DFT results

compound & symmetry & system & experiment & theory & remark & result \\
\hline
rhombohedral Nb$_4$P$_3$N & No. 160 & - & - & r2SCAN+rVV10 & - & computed energy band gap 0.0 eV \\
tetragonal K$_2$Na$_2$VMo$_3$O$_{12}$ & No. 99 & (111) slab & - & r2SCAN & - & surface energy per unit area 0.9 J/m² \\
trigonal PdTiS$_2$ & No. 164 & - & - & r2SCAN+rVV10 & - & volume 16 Å³ per atom \\
orthorhombic BaReO$_3$ & No. 58 & (011) slab & - & r2SCAN & - & surface energy per unit area 0.5 J/m² \\
hexagonal TaMn$_2$AlC$_2$ & No. 194 & double counting: fixed, bands: r2scan, kelvin: 600 & - & r2SCAN+DMFT at 600 K with a fixed double counting, paramagnetic & - & PM-state E$_{gap}$ (DMFT) 0.0 eV; maximum persistent local magnetic moment along one axis in the paramagnetic state (DMFT) 0.95 μB; maximum DMFT instantaneous local moment √⟨m_z²⟩ 2.12 μB \\
CuBe4Zn3P5 & Imm2 & - & - & r2SCAN & - & G 53 GPa; Young's modulus (Y) 133 GPa \\
RbPd2F6 & Fd-3m & - & - & r2SCAN & - & maximum on-site magnetic moment 1.06 μB; net magnetization 0.23 T; absolute spin polarisation at the Fermi level 100 %; energy gain of the FM state over the most stable alternative spin configuration 23 meV per magnetic atom \\
tetragonal Mo$_2$PdCu & No. 139 & - & - & r2SCAN & - & volumetric mass density 10.51 g/cm^3; formation energy with respect to competing phases 207 meV atom⁻¹; E$_{coh}$ per atom 4.67 eV per atom; electronic DOS g(E$_F$) 0.93 per eV per atom \\
cubic Mg$_3$Sb$_2$ & No. 206 & - & Mg3Sb2 (P-3m1): volume = 26.18 Å³/atom (diffraction) & r2SCANh & - & volume 29 Å³ per atom \\
monoclinic Sr$_2$YbTaO$_6$ & No. 14 & - & - & r2SCAN & the magnetic order is undecided & magnetic moment 0.0 μB/atom \\
trigonal AuZn & No. 157 & - & - & r2SCAN & - & magnetic moment 0.0 μB/atom \\
orthorhombic WAsO$_4$ & No. 25 & - & - & r2SCAN+rVV10 & - & E$_{form}$ -1.8 eV per atom \\